Simulation summary

trigonal Te4AsP3Cl4 (P3m1) by rVV10 (remark: doubtful: it relaxed to a cell whose proportions differ from the given one's by over 8%) => bulk modulus 36 GPa
1T-HfS2 (P-3m1) by rev-vdW-DF2 => lowest optical phonon at the zone centre (negative if imaginary) 148.1 cm⁻¹, mean lattice thermal conductivity at 300 K 12.47 W/(m K), lattice thermal conductivity across the c axis at 300 K 17.22 W/(m K), lattice thermal conductivity along the c axis at 300 K 2.981 W/(m K), mean lattice thermal conductivity at 300 K with a single isotope of each element 12.56 W/(m K)
trigonal Sr2CaTe3 (P-3m1) by SOGGA => lowest optical phonon at the zone centre (negative if imaginary) 67.32 cm⁻¹, mean electronic relative permittivity 6.612, long-wavelength refractive index (mean over directions) 2.571, birefringence (extraordinary less ordinary index) 0.003
Ga4AlAs2Sb3 (Cm) by LDA => hole mass (harmonic mean over directions) 0.067 m_e
rhombohedral KNa2Hg3SbP (R3m), on the lattice of KNa2Au3SbP by r2SCAN+D4 => theoretical band gap 0.00 eV
tetragonal InPO4 (I-4) by r²SCAN => volume 17.3 Å³/atom; vs observed: InPO4 (Cmcm): volume 11.75 Å³/atom (diffraction)
CsSrIrH6 (F-43m) by mBEEF => theoretical band gap 3.43 eV
tetragonal InBN2 (P-4m2), +0.75% biaxial strain in the (110) plane by PBEsol (remark: without LO-TO splitting) => highest zone-center phonon frequency 876 cm-1
hexagonal PdWP2 (P6_3/mmc) by r²SCAN => density 9.672 g/cm³, mean distance to the nearest neighbour 2.464 Å, lattice constant a 3.414 Å, lattice constant c 11.98 Å, mean distance from the Pd site to its 6 nearest neighbours 2.499 Å
4H-SiC (P6_3mc), +4.5% shear strain between [0001] and [1-100] by MGGAC => theoretical smallest direct gap 4.050 eV; vs observed: unstrained SiC (3C, F-43m): smallest direct gap 6.0 eV (298 K)
trigonal SnHgS2 (P3m1), +0.5% uniaxial strain along [11-20] by PBEsol (remark: doubtful: it relaxed to a cell whose proportions differ from the given one's by over 8%) => volume 26.5 Å³/atom
tetragonal LaVO4 (I4_1/amd) by r2SCAN0 => theoretical band gap 5.58 eV; vs observed: LaVO4 (P21/c): optical gap 3.4 eV (roughly, from a Tauc plot that assumes an indirect gap, at room temperature, by diffuse reflectance, on a polycrystal)
orthorhombic Ba2SrO3 (Immm), +1.5% uniaxial strain along [010] by r²SCAN => energy relative to the unstrained cell 1.538 meV/atom, uniaxial stress, positive in tension 1.608 GPa
Ga5PAsSb3 (Imm2) by PBEsol => shear modulus (Hill average) 35.08 GPa, Young's modulus (Hill average) 87.89 GPa, Poisson's ratio (Hill average) 0.253, Vickers hardness (empirical estimate) 5.297 GPa, longitudinal speed of sound in a polycrystal 4.456 km/s, transverse speed of sound in a polycrystal 2.563 km/s
rhombohedral RbK2ScBr6 (R3) by r²SCAN (remark: doubtful) => mean electron effective mass 5.57 m_e
hexagonal AgPdH3 (P6_3/mmc) by r²SCAN => volume 9.8 Å³/atom
hexagonal V4InC2As (P-6m2) by WC => density of states within about 0.2 eV of the Fermi level 0.650 states/eV per atom
monoclinic ordered CdGeP0.5As1.5 (C2) by HSE06 => mean electron effective mass 0.05 m_e
rhombohedral SnGe2C (R3m), at 2 GPa by r²SCAN => density of states within about 0.2 eV of the Fermi level 0.039 states/eV per atom
rhombohedral PdAu2In4 (R-3m) by PBEsol => volume 21.9 Å³/atom
monoclinic ordered MgSb1.5As0.5 (C2) by SCAN => volume 28.9 Å³/atom
trigonal CaAg2Te2 (P-3m1) by PET-OMAD-S+D3(BJ) (machine-learned potential) => volume 25.0 Å³/atom
monoclinic ordered Sn0.5Ge0.5 (Cm) by MACE-MPA-0 (machine-learned potential) => volume 29.0 Å³/atom
tetragonal LaSc2InN (P4/mmm) by PBEsol => lowest optical phonon at the zone centre (negative if imaginary) 58.69 cm⁻¹, resistivity from phonons at 300 K (in the basal plane) 36.11 μΩ cm, resistivity from phonons at 300 K (along c) 38.85 μΩ cm, electron-phonon coupling constant λ 0.260, electrons' mean free path at 300 K 6.203 nm
hexagonal Y3PtAl3Sn2 (P-62m) by PBEsol => formation energy -0.85 eV/atom
trigonal Sr2CaO3 (P-3m1) by SevenNet-0 (machine-learned potential) => volume 16.5 Å³/atom
rhombohedral ordered Ba0.8Ca0.2Se (R-3m), +2.25% shear strain between [0001] and [1-100] by r²SCAN => lowest optical phonon at the zone centre (negative if imaginary) 39.97 cm⁻¹
Li2AgAsS4 (I-42m) by PBEsol (remark: without LO-TO splitting) => highest zone-center phonon frequency 405 cm-1
alpha-Sn (Fd-3m), -2.4% biaxial strain in the (001) plane by PBEsol => volume 34.0 Å³/atom; vs observed: unstrained Sn (Fd-3m): volume 34.19 Å³/atom (diffraction)
monoclinic PdTeO3 (P2_1/m), +1% biaxial strain in the (001) plane, other dimensions held by mBJ => theoretical band gap 1.17 eV
tetragonal FeNiZn2 (P4/mmm) by BLYP => formation energy -0.08 eV/atom
rhombohedral ordered Si0.3Ge0.7 (R3m), +2% biaxial strain in the (0001) plane, other dimensions held by GAM => energy relative to the unstrained cell 8.423 meV/atom, mean in-plane stress, positive in tension 3.136 GPa